Formula; Space group; Functional; Spin moment per Cr atom [μ_B]; measured
C15 ZrCr2; Fd-3m; SCAN; 2.57; -
Cr5B3; #140; r²SCAN+rVV10; 0.00; -
chromium(III) sulfate; #148; optB86b-vdW; 2.37; -
CaTi2O4-type magnesium chromite; -; PBEsol; 2.20; MgCr2O4 (I41/amd): ordered moment 1.63 μB (for Cr, neutron powder diffraction)
PdCrO2 delafossite; -; r²SCAN+rVV10; 2.32; ordered moment 2.2 μB (for Cr, at 2 K, by neutron diffraction, on a single crystal)
pseudo-hollandite TlCr5Se8; -; AM05; 2.58; -
Cr3Si; Pm-3n; vdW-DF3-opt2; 0.00; -
cadmium chromium sulfide thiospinel; -; RPBE; 2.78; ordered moment 3 μB (normal cubic spinel, single crystal, for Cr, 2 K, SQUID magnetometry)
thiospinel zinc thiochromite; -; HSE06; 2.84; -